Calculated properties

Formula	Space group	Case	Method	Remark	Result	measured
C7 Si6 Sn1	R3m	at 2 GPa	DFT (PBE)	-	hole effective mass (harmonic mean over directions) 0.622 m_e	-
In5PSb4	R3m	-	PET-OMAD-S (machine-learned potential)	-	lowest zone-center optical phonon frequency (negative if imaginary) 26.23 1/cm	-
As2 Ba1 Ni2	C2/m	-	PET-OMat-S (machine-learned potential)	-	mean atomic volume 20.4 Å^3/atom	-
PbCl₂ (plumbous chloride)	P4₂/mnm	-	PBE0@PBE	-	calculated lowest direct band-gap energy E_dir 4.623 eV	PbCl2 (orthorhombic, Pnma): band gap 4.86 eV (5 K, from n=1 and n=2 excitons, assumed hydrogenic, exciton series)
cubic lanthanum aluminium oxide	Pm3̄m	+2.4% biaxial strain in the (001) plane, other dimensions held	CHGNet 0.3.0 (machine-learned potential)	without LO-TO splitting	highest-frequency Γ mode without LO–TO splitting 610 1/cm	-
CsF (caesium fluoride)	P6₃/mmc	-	DFT-LDA	-	bulk modulus B 26 GPa	CsF (Fm-3m): bulk modulus 25 GPa (295 K, average of room-temperature measurements in Landolt-Börnstein)
NbNiSi	F-43m	at 3 GPa	PET-OMAD-S (machine-learned potential)	without LO-TO splitting	highest-frequency Γ mode without LO–TO splitting 310 1/cm	-
Pb6C5Ge	P31m	-	MACE-MPA-0 (machine-learned potential)	-	lowest zone-center optical phonon frequency (negative if imaginary) 51.13 1/cm	-
ScAsO₄ (scandium orthoarsenate)	I4̄	-	r2SCAN meta-GGA	-	Voigt–Reuss–Hill shear modulus 6.08 GPa; Young's modulus (Voigt–Reuss–Hill average) 14.78 GPa; c11 26.67 GPa; c12 -9.06 GPa; c13 5.07 GPa	-
ZrTe2	-	sheet	rSCAN	-	ionization energy 5.99 eV	-
Ag5 Cu1 Ga1 Sn1	Pmm2	at 7.5 GPa	revPBE	-	N(E) within ~0.2 eV of E_F 0.269 states/eV per atom	-
Ge2V2Te5	P-3m1	-	rVV10	-	lowest zone-center optical phonon frequency (negative if imaginary) -44.01 1/cm	-